DFT results

r2SCAN+D3(BJ) run on CdZn3S2Se2 [R3m] finished: volume per atom = 22.2 A^3/atom
PBE+D3 run on cinnabar-type HgSe [P3221], +1% biaxial strain in the (0001) plane, other dimensions held finished: calculated lowest direct band-gap energy E_dir = 0.690 eV [observed: unstrained HgSe (F-43m): band gap = 0.0 eV (zero-gap material)]
MACE-MPA-0 (machine-learned potential) run on cubic BaZrO3 [Pm-3m], started as Amm2 finished: formation energy from the elements = -3.38 eV atom⁻¹ [observed: formation enthalpy = -1780 kJ/mol (298 K, Barin's thermochemical tables)]
PET-OMat-S (machine-learned potential) run on rhombohedral Ga2CS [R3m], +2% [0001] uniaxial strain, lateral dimensions fixed (remark: without LO-TO splitting) finished: top zone-centre optical mode = 572 cm⁻¹
LDA run on monoclinic CuIn2Al3O8 [Cm] (remark: doubtful: it includes the strain energy of another functional's geometry) finished: formation energy from the elements = -2.45 eV atom⁻¹
PBE run on VSnS2Se2, two-dimensional (2D) nanosheet finished: unit cell dimension a = 3.478 Å, unit cell dimension b = 6.499 Å, ⟨d_NN⟩ = 2.487 Å, vertical height h between the lowest and highest atoms = 3.254 Å
PBEsol run on trigonal AlYO3 [P3m1] (remark: without LO-TO splitting) finished: top zone-centre optical mode = 730 cm⁻¹
rev-vdW-DF2 run on hexagonal FeSe [P6_3mc] finished: DOS within ~0.2 eV of E_F = 0.795 states/eV per atom, avg. Fermi velocity v_F = 2.614 10⁵ m/s, degree of spin polarisation around E_F = -24.50 %, maximum atom-resolved spin moment = 1.308 Bohr magnetons, relative total energy (P63/mmc phase taken as zero) = 181.5 meV/atom
PET-OMat-S (machine-learned potential) run on Co3PbN [Pm-3m] finished: Voigt–Reuss–Hill shear modulus = 65.26 GPa, Hill-averaged Young's modulus = 170.3 GPa, elastic stiffness coefficient c11 = 227.5 GPa, elastic stiffness coefficient c12 = 104.3 GPa, elastic stiffness coefficient c44 = 67.80 GPa, VRH Poisson's ratio = 0.305
PBEsol run on In2GaPAs2 [Cm], +2% biaxial strain in the (001) plane finished: lowest optical-branch frequency at the BZ center (negative for an imaginary mode) = 58.87 cm⁻¹
PBE+D3(BJ) run on Ga3InN4 [P3m1] finished: volume per atom = 12.5 A^3/atom
PBEsol+D3(BJ) run on Bi2Se3, two-dimensional (2D) nanosheet finished: ionization energy = 5.89 eV